First-principles data

AgCu2PSe4 (I-42m, No. 121) by r²SCAN (remark: without LO-TO splitting) => highest zone-center phonon frequency 364 cm-1
Sn2GeSi5 (P-42m) by SevenNet-0 (machine-learned potential) (remark: without LO-TO splitting) => highest zone-center phonon frequency 390 cm-1
lonsdaleite Ge, (11-20) plane strained biaxially by +2.4% by GFN1-xTB (tight binding) (remark: without LO-TO splitting) => highest zone-center phonon frequency 227 cm-1; vs experiment: unstrained Ge (4-layer polytype, P63/mmc): highest zone-centre phonon 299 cm⁻¹ (powder, Raman)
TiGeO4 (Cmmm) by PET-OMAD-S (machine-learned potential) (remark: without LO-TO splitting) => highest zone-center phonon frequency 789 cm-1
TiZnSi (Cmcm, No. 63) by GGA-PBEsol (remark: without LO-TO splitting) => highest zone-center phonon frequency 406 cm-1
CsNaLi2Sn2S4 (Cm, No. 8) by r²SCAN (remark: without LO-TO splitting) => highest zone-center phonon frequency 468 cm-1
GePTe3 (R-3, No. 148), (0001) plane strained biaxially by -3% by vdW-DF3-opt2 (remark: without LO-TO splitting) => highest zone-center phonon frequency 281 cm-1
Ti3MoRu2 (P4/mmm, No. 123) by HSE (remark: without LO-TO splitting) => highest zone-center phonon frequency 373 cm-1
H (Pa-3, No. 205), under 1 GPa pressure by HSE06+D3 (remark: without LO-TO splitting) => highest zone-center phonon frequency 4359 cm-1; vs experiment: H2 (P63/mmc) at ambient pressure: highest zone-centre phonon 4150 cm⁻¹ (coherent Raman spectroscopy of the Q1(0) vibron)
AuAg2 (C2/m, No. 12), (001) plane strained biaxially by -0.75% by EAM (force field) (remark: without LO-TO splitting) => highest zone-center phonon frequency 170 cm-1
Cu2ZnSnSe4 (I-42m), -2% biaxial strain in the (110) plane by PET-OMAD-S (machine-learned potential) (remark: without LO-TO splitting) => highest zone-center phonon frequency 230 cm-1; vs experiment: unstrained Cu2ZnSnSe4 (I-4): highest zone-centre phonon 236 cm⁻¹ (powder, Raman)
LiCo2GaS4 (I-42m, No. 121) by r²SCAN (remark: without LO-TO splitting) => highest zone-center phonon frequency 406 cm-1
MgScInAl (Pmmm, No. 47) by GGA-PBEsol (remark: without LO-TO splitting) => highest zone-center phonon frequency 287 cm-1
Ag2Zn3Al (R-3m, No. 166) by PET-MAD-S 1.6 (machine-learned potential) (remark: without LO-TO splitting) => highest zone-center phonon frequency 407 cm-1
TiAu2 (I4/mmm, No. 139), (100) plane strained biaxially by -1.2% by r²SCAN (remark: without LO-TO splitting) => highest zone-center phonon frequency 227 cm-1
RuFeO3 (Amm2, No. 38) by r²SCAN (remark: not the ground state; doubtful; without LO-TO splitting) => highest zone-center phonon frequency 663 cm-1
Ti2AlC (R3m, No. 160) by GGA-PBEsol (remark: without LO-TO splitting) => highest zone-center phonon frequency 668 cm-1
epsilon-InSe, +1.12% shear deformation between [1-100] and [0001] by r2SCAN+D3(BJ) (remark: without LO-TO splitting) => highest zone-center phonon frequency 229 cm-1; vs experiment: unstrained InSe (P-6m2): highest zone-centre phonon 226 cm⁻¹ (Raman scattering)
Mg3GeO (Pm-3m, No. 221) by SOGGA (remark: without LO-TO splitting) => highest zone-center phonon frequency 429 cm-1
B2 CoGa, under 9 GPa pressure by r²SCAN (remark: without LO-TO splitting) => highest zone-center phonon frequency 267 cm-1
RbAu3Si (R3m, No. 160), (11-20) plane strained biaxially by +0.5% by r²SCAN (remark: without LO-TO splitting) => highest zone-center phonon frequency 307 cm-1
baddeleyite-type HfO2 by r²SCAN (remark: without LO-TO splitting) => highest zone-center phonon frequency 782 cm-1; vs experiment: highest zone-centre phonon 774 cm⁻¹ (monoclinic, highest Raman-active mode, Raman spectroscopy)
TaRh2Al (P4/mmm) by GGA-PBEsol (remark: without LO-TO splitting) => highest zone-center phonon frequency 339 cm-1
SrMg2PAs (P3m1, No. 156) by PET-OMat-S (machine-learned potential) (remark: without LO-TO splitting) => highest zone-center phonon frequency 290 cm-1
Li2HfI6 (P-31m, No. 162) by PET-OMAD-S+D3(BJ) (machine-learned potential) (remark: without LO-TO splitting) => highest zone-center phonon frequency 276 cm-1
Sr2CdBi2 (Cmc21, No. 36) by GGA-PBEsol (remark: without LO-TO splitting) => highest zone-center phonon frequency 146 cm-1
Al2CS (I-42d, No. 122) by GGA-PBEsol (remark: without LO-TO splitting) => highest zone-center phonon frequency 760 cm-1
L12 NbIr3, (001) plane strained biaxially by +0.75% by GGA-PBEsol (remark: without LO-TO splitting) => highest zone-center phonon frequency 168 cm-1
Ba4SbTe2Cl (I4/mmm, No. 139) by DFT-LDA (remark: without LO-TO splitting) => highest zone-center phonon frequency 124 cm-1
Si4C3Ge (I-42m, No. 121), under 2.5 GPa pressure by r²SCAN (remark: without LO-TO splitting) => highest zone-center phonon frequency 750 cm-1
RhPt5 (Cmmm, No. 65), +3% biaxial strain in (010), no Poisson relaxation by HSE (remark: without LO-TO splitting) => highest zone-center phonon frequency 169 cm-1
LiZnP (F-43m, No. 216) by GGA-PBEsol (remark: without LO-TO splitting) => highest zone-center phonon frequency 379 cm-1; vs experiment: highest zone-centre phonon 363 cm⁻¹ (Raman scattering)